K4ZnP2 [R-3m], (11-20) surface, 14.1 Å film | DFT-LDA | calculated VBM–CBM gap 0.36 eV
Zn5S2Se2Te [#44], (100)-oriented surface, 8.0-Å-thick slab | r2SCAN meta-GGA | calculated minimum direct band gap 1.990 eV
BiRuO3 [#161], palladium substituting for ruthenium (Pd_Ru), dopant: Pd, 25% | DFT (PBEsol) | mean density of states in a window of roughly ±0.4 eV centred on E_F 0.532 states/eV per atom
ZnSnPAs [R3m], (11-20) surface, 4.1 Å film | DFT (PBE) | average nearest-neighbour interatomic distance 2.439 Å | slab thickness between the outermost nuclei 2.850 Å | shortest interatomic distance 2.425 Å
aluminum bromide [#12], sheet, N = 3 layers | r2SCAN+rVV10 | ionization energy 7.26 eV
TiGeO4 [#65], (010)-oriented surface, 6.5-Å-thick slab | HSEsol | calculated minimum direct band gap 3.307 eV
diamond-cubic Ge [Fd-3m], (111) surface, 10.0 Å film, hydrogen-capped | DFT (PBE) | calculated VBM–CBM gap 0.35 eV
cubic perovskite strontium titanate, neutral oxygen monovacancy (V_O), pure-element reservoirs, 40-atom supercell | DFT (PBE) (remark: doubtful) | E_f 5.17 eV
ordered In0.5Ga0.5Sb [#156], (11-20)-oriented surface, 8.9-Å-thick slab | HSE06 hybrid DFT | calculated minimum direct band gap 1.745 eV [measured: bulk In0.5Ga0.5Sb (alloy, F-43m): band gap 0.34 eV]
orthorhombic PtSi [Pnma] | DFT (PBEsol) | cell volume per atom 14.9 Å^3/atom [measured: volume 14.95 Å³/atom (diffraction)]
ordered MoS1.5Te0.5 [#156], neutral sulfur on the molybdenum site (S_Mo) (next to 3 S and 3 Te), pure-element reservoirs, 24-atom supercell | PBE+D3(BJ) | E_f 4.10 eV
B2NP [#160], (11-20)-oriented surface, 8.7-Å-thick slab | DFT-LDA | electron affinity χ 4.89 eV
tetratantalum hafnium pentacarbide [#12], nitrogen substituting for carbon (N_C) (next to 6 Ta), substitution level 1/15 | DFT (PBEsol) | mean density of states in a window of roughly ±0.4 eV centred on E_F 0.287 states/eV per atom
TaMo, (100) film, ca. 10 Å thick, outermost tantalum exchanged for tungsten | LDA (VWN) (remark: doubtful) | largest single-site spin moment (m_max) 0.000 μ_B
LaScYSbO6 [#146] | DFT-LDA (remark: doubtful) | average electron effective mass 1.97 m₀
ordered GaTe0.25Se0.75 [#10] | PBE+D3(BJ) | E_form -0.49 eV per atom
Mg2LaTe3F [#187], neutral fluorine monovacancy (V_F), +1.6% biaxial epitaxial strain on (0001) (ordered-phase indexing), 28-atom simulation cell | DFT (PBEsol) (remark: doubtful: the moment doesn't fit the electron count, so bands are partly filled on this k-mesh) | calculated maximum gap around the Fermi energy 0.745 eV | calculated E_LUMO − E_HOMO 0.000 eV
Re2AlB2 [#65] | DFT-LDA | mean density of states in a window of roughly ±0.4 eV centred on E_F 0.308 states/eV per atom
NiAs-type scandium monotelluride [#194] | DFT (PBEsol) | unit-cell edge length a 4.027 Å | cell length c 6.959 Å | crystal density 5.865 g/cm3 | average nearest-neighbour interatomic distance 2.904 Å | shortest interatomic distance 2.904 Å [measured: a = 4.12, c = 6.748 Å (NiAs type), density 5.65 g/cm³ (hexagonal, 298 K)]
RhCo [#187], nickel substituting for cobalt (Ni_Co), biaxial ε_∥ = +2% on (0001), 8.33% Ni | DFT (PBEsol) | mean density of states in a window of roughly ±0.4 eV centred on E_F 1.243 states/eV per atom | electron spin polarization in an energy window around E_F -10.17 % | total spin moment m_s of the cell 28.34 μ_B | largest single-site spin moment (m_max) 1.952 μ_B
magnesium orthosilicate [#227], neutral magnesium monovacancy (V_Mg), pure-element reservoirs, 56-atom supercell | DFT (PBE) | E_f 7.85 eV
4Hb-tantalum diselenide, sheet, 1L | r2SCAN meta-GGA | workfunction 4.75 eV
SrZrNb2O8 [#5], arsenic substituting for oxygen (As_O) (site 1 of 4), dopant: As, 6.25% | DFT (PBE) | total spin moment m_s of the cell 1 μ_B | largest single-site spin moment (m_max) 0.291 μ_B
orthorhombic barium fluoride [#62], (001)-oriented surface, 4.0-Å-thick slab | DFT (PBE) | ionization energy 7.69 eV
GeSc2S4 [#119], (100)-oriented surface, 7.8-Å-thick slab | DFT (PBEsol) | ionization energy 4.69 eV
Cd2ZnSe3 [#119], (100)-oriented surface, 6.4-Å-thick slab | PBE+D3(BJ) | calculated VBM–CBM gap 1.70 eV [measured: bulk Cd2ZnSe3 (alloy, P63mc): band gap 1.99 eV (295 K, photoluminescence)]
WC-type niobium nitride | DFT (PBEsol) | unit-cell edge length a 2.935 Å | cell length c 2.857 Å [measured: a = 2.95, c = 2.772 Å (WC type, N-deficient, NbN0.80-NbN0.90)]
NbCd3 [#221], (111)-oriented surface, 12.2-Å-thick slab | r2SCAN meta-GGA | mean density of states in a window of roughly ±0.2 eV centred on E_F 0.997 states/eV per atom
SrAl4 [#139], neutral strontium monovacancy (V_Sr), supercell of 25 atoms, under strontium-rich conditions | LAK (remark: doubtful: it includes the strain energy of another functional's geometry) | E_f 2.67 eV
VMoN2 [P-6m2], (11-20) surface, 5.7 Å film | DFT-LDA (remark: doubtful: it includes the strain energy of another functional's geometry) | surface energy per unit area 2.77 J/m2
Ga2NAs [#156], germanium substituting for arsenic (Ge_As) (site 1 of 4), dopant: Ge, 8.33% | DFT (PBE) | mean density of states in a window of roughly ±0.4 eV centred on E_F 0.127 states/eV per atom
In2Al2S5O [C2], (100) surface, 18.1 Å film | HSE06@PBE | calculated VBM–CBM gap 1.83 eV